First-principles data

Task: estimate the MACE-MPA-0 (machine-learned potential) result for Sr2AgP [R-3m].
Answer: volume 33.0 Å³/atom

Task: estimate the DFT (PBEsol) result for orthorhombic In₅NP₃As [Imm2].
Answer: energy of formation -0.08 eV/atom

Task: estimate the DFT (PBEsol) result for BaCaH2O2At2 [Cm].
Answer: volume 24.6 Å³/atom

Q: What does AM05 give for ZrPb3O8 [C222]?
A: The computed band gap is 0.84 eV.

Task: estimate the DFT (PBEsol) result for orthorhombic ordered Sc₀.₂₅In₀.₅Ga₀.₂₅N [Pmm2] (remark: without LO-TO splitting).
Answer: top optical phonon 597 cm-1

Q: What does optPBE-vdW give for trigonal TiPtS₃Se [P3m1]?
A: The net moment is 0.05 μB/atom.

Task: estimate the revPBE0 result for LuScSi2O7 [C2].
Answer: computed band gap 7.55 eV

Q: What does WC give for TaN [P-62m]?
A: The volume is 11.3 Å³/atom.
Experimentally, it has a volume of 11.34 Å³/atom (diffraction).